* GeTe in Cmcm: r2SCAN+D4 mean atomic volume 31.2 Å³ per atom [measured: GeTe (Fm-3m): volume = 26.81 Å³/atom (diffraction)]